{"compound": "Zr3MoN4", "space_group": "Cmmm", "method": "GGA-PBEsol", "longest Zr bond length in the first coordination shell [angstrom]": 2.243}
{"compound": "Ge3Si5", "space_group": "Cmm2", "system": "+0.8% uniaxial strain along [010]", "method": "GGA-PBEsol", "V/N [Å^3/atom]": 21}
{"compound": "ordered Si2.5Ge0.5C2", "space_group": "R3m", "method": "GFN1-xTB (tight binding)", "DOS near EF (about ±0.2 eV) [states/eV per atom]": 0.173, "c11 [GPa]": 236.9, "c12 [GPa]": 77.20, "c13 [GPa]": 28.51, "c33 [GPa]": 118.5, "c44 [GPa]": -30.63}
{"compound": "InGaAsBi", "space_group": "Pmm2", "system": "on the lattice of InGaAsSb", "method": "PET-OMAD-S (machine-learned potential)", "Voigt–Reuss–Hill shear modulus [GPa]": 17.85, "Hill Young's modulus EH [GPa]": 48.47}
{"compound": "alpha-vanadium(V) oxide", "system": "at 2 GPa", "method": "r2SCAN+D3(BJ)-ATM", "wavenumber of the lowest-lying optical phonon at the Brillouin zone centre (negative if imaginary) [cm-1]": 62.13, "orientationally averaged electronic relative permittivity εr,∞": 5.389, "polarization-averaged long-wavelength refractive index": 2.321, "measured": "V2O5 (Pmmn) at ambient pressure: electronic permittivity = 4, refractive index = 2.42"}
{"compound": "fluorite cadmium fluoride", "space_group": "Fm-3m", "method": "r²SCAN", "calculated E_gap [eV]": 3.7, "measured": "band gap = 8.0 eV (approximate value)"}
{"compound": "aluminum antimonide (AlSb)", "method": "RPBE", "remark": "without LO-TO splitting", "ω_max(Γ) [cm-1]": 300, "measured": "highest zone-centre phonon = 319 cm⁻¹ (infrared reststrahlen reflectivity)"}
{"compound": "Ca3PbF8", "space_group": "Cmmm", "system": "+3% biaxial strain in the (001) plane", "method": "GGA-PBE", "total energy per atom referenced to zero strain [meV atom⁻¹]": 8.329, "average in-plane normal stress (+ tensile, − compressive) [GPa]": 3.080}
{"compound": "ordered In0.25Ga0.75P", "space_group": "R3m", "system": "-3% biaxial strain in the (0001) plane", "method": "MS2", "calculated E_gap [eV]": 1.2}
{"compound": "TiV4Si3", "space_group": "I4/mcm", "system": "+1.5% biaxial strain in the (001) plane", "method": "GGA-PBE", "remark": "doubtful: the average over energy may be far from the value at the Fermi level itself, and can even change the other way", "DOS near EF (about ±0.4 eV) [states/eV per atom]": 0.845}
{"compound": "Ca2SnPCl3", "space_group": "P4/mmm", "method": "r²SCAN", "calculated density [g/cm³]": 2.952, "average distance from each atom to its closest neighbor [angstrom]": 2.846, "unit cell dimension a [angstrom]": 5.771, "length of lattice vector c [angstrom]": 5.679, "mean distance d_avg of the 4 nearest atoms from the Cl site [angstrom]": 2.870}
{"compound": "ZrSiC2", "space_group": "R3m", "system": "at 2.5 GPa", "method": "GGA-PBEsol", "calculated E_gap [eV]": 0.6}
{"compound": "pyrochlore Lu2Zr2O7", "method": "GGA-PBEsol", "Poisson's ratio (Voigt–Reuss–Hill average)": 0.277, "vL (polycrystal) [km/s]": 6.281, "aggregate shear-wave velocity VS [km/s]": 3.489, "θD^el [K]": 499.7}
{"compound": "rhombohedral YOF", "space_group": "R-3m", "system": "started as C2/m", "method": "r²SCAN", "calculated direct band gap [eV]": 5.498, "measured": "band gap = 7.2 eV (powder)"}
{"compound": "CoAlO3", "space_group": "R-3", "method": "GGA-PBEsol", "remark": "doubtful", "orientationally averaged electronic relative permittivity εr,∞": 7.981, "polarization-averaged long-wavelength refractive index": 2.825}
{"compound": "In5P4Sb", "space_group": "R3m", "system": "-3% biaxial strain in the (0001) plane, other dimensions held", "method": "GGA-PBEsol", "total energy per atom referenced to zero strain [meV atom⁻¹]": 23.59, "average in-plane normal stress (+ tensile, − compressive) [GPa]": -4.935}
{"compound": "Au4In3Sn", "space_group": "Pmm2", "system": "-3.6% uniaxial strain along [001], other dimensions held", "method": "GGA-PBE", "remark": "doubtful", "total energy per atom referenced to zero strain [meV atom⁻¹]": 10.37}
{"compound": "ordered Ga1.5Al0.5O3", "space_group": "Cm", "system": "+1.2% uniaxial strain along [100]", "method": "GGA-PBEsol", "longest Ga bond length in the first coordination shell [angstrom]": 2.067, "average lateral strain [%]": -0.363}
{"compound": "mercury(I) oxide (Hg2O)", "space_group": "Pn-3m", "method": "vdW-DF-C09", "remark": "doubtful", "DOS near EF (about ±0.2 eV) [states/eV per atom]": 0.307}
{"compound": "Hf2TiS3Se3", "system": "ultrathin sheet", "method": "GGA-PBE", "ionisation energy [eV]": 5.6}
{"compound": "Pb4HgSnTe6", "space_group": "P-3m1", "method": "SevenNet-l3i5 (machine-learned potential)", "formation enthalpy [eV atom⁻¹]": -0.3}
{"compound": "In6AlP7", "space_group": "I-4m2", "system": "+4.5% biaxial strain in the (001) plane", "method": "DFT-LDA", "V/N [Å^3/atom]": 25}
{"compound": "ordered Sn0.2Si0.3Ge0.5", "space_group": "Imm2", "system": "+2% biaxial strain in the (001) plane", "method": "PET-OMAD-S (machine-learned potential)", "total energy per atom referenced to zero strain [meV atom⁻¹]": 5.500, "average in-plane normal stress (+ tensile, − compressive) [GPa]": 1.786}
{"compound": "Al2ZrO5", "space_group": "Cmcm", "system": "+1% biaxial strain in the (001) plane", "method": "HSE03", "calculated E_gap [eV]": 6.2}